{"compound": "ZrTa2Fe", "space_group": "#123", "method": "SevenNet-l3i5 (machine-learned potential)", "stiffness matrix element C44 [GPa]": 31.55, "polycrystalline Poisson's ratio ν (Hill average)": 0.430, "vL (polycrystal) [km/s]": 4.005, "vt (polycrystal) [km/s]": 1.407, "Debye temperature derived from elastic moduli [K]": 183.2}
{"compound": "Ga3P2As", "space_group": "P3m1", "method": "MACE-MPA-0 (machine-learned potential)", "stiffness matrix element C44 [GPa]": 37.26}
{"compound": "CoAlCu2", "space_group": "#99", "method": "EAM (force field)", "remark": "doubtful: it relaxed to a cell whose proportions differ from the given one's by over 8%", "stiffness matrix element C44 [GPa]": 74.11, "polycrystalline Poisson's ratio ν (Hill average)": 0.365}
{"compound": "ScInO3", "space_group": "#148", "method": "SevenNet-0 (machine-learned potential)", "stiffness matrix element C44 [GPa]": 62.85, "polycrystalline Poisson's ratio ν (Hill average)": 0.329, "vL (polycrystal) [km/s]": 6.654, "vt (polycrystal) [km/s]": 3.356, "Debye temperature derived from elastic moduli [K]": 480.9}
{"compound": "Fe2CoPd", "space_group": "#123", "method": "EAM (force field)", "stiffness matrix element C44 [GPa]": 82.95, "polycrystalline Poisson's ratio ν (Hill average)": 0.357, "vL (polycrystal) [km/s]": 4.932, "vt (polycrystal) [km/s]": 2.328, "Debye temperature derived from elastic moduli [K]": 336.1}
{"compound": "YInN2", "space_group": "#166", "method": "SevenNet-l3i5 (machine-learned potential)", "stiffness matrix element C44 [GPa]": 66.29, "polycrystalline Poisson's ratio ν (Hill average)": 0.305, "vL (polycrystal) [km/s]": 6.221, "vt (polycrystal) [km/s]": 3.298, "Debye temperature derived from elastic moduli [K]": 457.4}
{"compound": "NbN", "space_group": "I41md", "measured": "NbN (hexagonal epsilon-NbN, P63/mmc): Poisson's ratio 0.272 (ceramic, 300 K, ultrasonic interferometry), longitudinal speed of sound 8.77 km/s (ceramic, 300 K, ultrasonic interferometry), transverse speed of sound 4.91 km/s (ceramic, 300 K, ultrasonic interferometry), Debye temperature 738 K (ceramic, 300 K, from elastic constants, ultrasonic interferometry)", "method": "SevenNet-l3i5 (machine-learned potential)", "stiffness matrix element C44 [GPa]": 109.5, "polycrystalline Poisson's ratio ν (Hill average)": 0.274, "vL (polycrystal) [km/s]": 7.528, "vt (polycrystal) [km/s]": 4.201, "Debye temperature derived from elastic moduli [K]": 624.7}
{"compound": "RuCoNi2Si8", "space_group": "#99", "method": "PET-OMat-S (machine-learned potential)", "stiffness matrix element C44 [GPa]": 64.86}
{"compound": "ordered Hg0.5Zn0.5S0.5Te0.5", "space_group": "#115", "method": "PBE", "stiffness matrix element C44 [GPa]": 12.46, "polycrystalline Poisson's ratio ν (Hill average)": 0.361, "vL (polycrystal) [km/s]": 3.219, "vt (polycrystal) [km/s]": 1.503, "Debye temperature derived from elastic moduli [K]": 166.0}
{"compound": "ordered Sc0.8Ga0.2N", "space_group": "#166", "method": "PET-OMAD-S (machine-learned potential)", "stiffness matrix element C44 [GPa]": 98.43, "polycrystalline Poisson's ratio ν (Hill average)": 0.243, "vL (polycrystal) [km/s]": 8.470, "vt (polycrystal) [km/s]": 4.936, "Debye temperature derived from elastic moduli [K]": 737.9}
{"compound": "nickel monoxide (NiO)", "space_group": "#166", "measured": "ordered moment 1.8 μB (NaCl type, rhombohedrally distorted, for Ni), Poisson's ratio 0.278 (trigonal, single crystal, 296 K, Hill average from single-crystal constants, ultrasonic pulse), longitudinal speed of sound 6.58 km/s (trigonal, single crystal, 296 K, Hill average from single-crystal constants, ultrasonic pulse), transverse speed of sound 3.651 km/s (trigonal, single crystal, 296 K, Hill average from single-crystal constants, ultrasonic pulse), Debye temperature 571.8 K (trigonal, single crystal, 300 K, from elastic constants, ultrasonic pulse)", "method": "r²SCAN", "stiffness matrix element C44 [GPa]": 118.9, "largest local magnetic moment (spin contribution) [Bohr magnetons]": 1.556, "polycrystalline Poisson's ratio ν (Hill average)": 0.299, "vL (polycrystal) [km/s]": 7.173, "vt (polycrystal) [km/s]": 3.842, "Debye temperature derived from elastic moduli [K]": 613.8}
{"compound": "MgCd3Te4", "space_group": "P3m1", "method": "MACE-MPA-0 (machine-learned potential)", "stiffness matrix element C44 [GPa]": 10.06}
{"compound": "RuBiFe2O6", "space_group": "#146", "method": "MACE-MPA-0 (machine-learned potential)", "stiffness matrix element C44 [GPa]": 33.61, "polycrystalline Poisson's ratio ν (Hill average)": 0.354, "vL (polycrystal) [km/s]": 4.768, "vt (polycrystal) [km/s]": 2.267, "Debye temperature derived from elastic moduli [K]": 328.4}
{"compound": "YLuO3", "space_group": "#164", "method": "MACE-MPA-0 (machine-learned potential)", "stiffness matrix element C44 [GPa]": 87.33, "polycrystalline Poisson's ratio ν (Hill average)": 0.347, "vL (polycrystal) [km/s]": 5.404, "vt (polycrystal) [km/s]": 2.614, "Debye temperature derived from elastic moduli [K]": 369.5}
{"compound": "Fe3In2", "space_group": "R-3m", "method": "PET-OMat-S (machine-learned potential)", "stiffness matrix element C44 [GPa]": 30.51}
{"compound": "ordered GaP0.5As0.5", "space_group": "#115", "system": "lattice fixed to that of Al2PAs", "method": "SevenNet-l3i5+D3(BJ) (machine-learned potential)", "stiffness matrix element C44 [GPa]": 45.59, "polycrystalline Poisson's ratio ν (Hill average)": 0.293, "vL (polycrystal) [km/s]": 4.971, "vt (polycrystal) [km/s]": 2.691, "Debye temperature derived from elastic moduli [K]": 322.2}